DFT results

PBEsol gives tetragonal V3B2 (P4/mbm) a V/N of 10 Å³ per atom. In the lab, it shows a volume of 10.02 Å³/atom (diffraction).
r2SCAN gives tetragonal Al8Si (I4/mmm) a V/N of 16 Å³ per atom.
MACE-MPA-0 (machine-learned potential) gives monoclinic Bi3In3TeSe5 (Cm) a V/N of 32 Å³ per atom.
r2SCAN gives MgZn3Mo4O16 (C2) a V/N of 11 Å³ per atom.